| Compound | Space group | Case | Method | Remark | Result | lab value |
|---|---|---|---|---|---|---|
| tantalum molybdenum nitride TaMoN2 | #44 | +2.4% [010] uniaxial strain, lateral dimensions fixed | PBEsol | - | computed band gap 0.00 eV | - |
| Al2SeS | - | sheet, biaxially strained in plane by +2% | revPBE | doubtful | E_vac − E_VBM 5.87 eV | - |
| strontium manganese oxide Sr2Mn2O5 | #123 | magnetic moments reversed on every other (100) plane | PBE | - | electronic density of states near the Fermi level (within about 0.2 eV) 0.162 states/eV per atom; maximum spin magnetic moment on a single atom 2.909 Bohr magnetons; total energy relative to the ferromagnetically initialized calculation -23.95 meV per Mn atom | Sr2Mn2O5 (Pbam): ordered moment 3.44 μB (for Mn, at 20 K, by neutron diffraction, on a powder) |
| Hf3NbO8 | Amm2 | - | SCAN | doubtful: it includes the strain energy of another functional's geometry | formation energy -3.51 eV atom⁻¹ | - |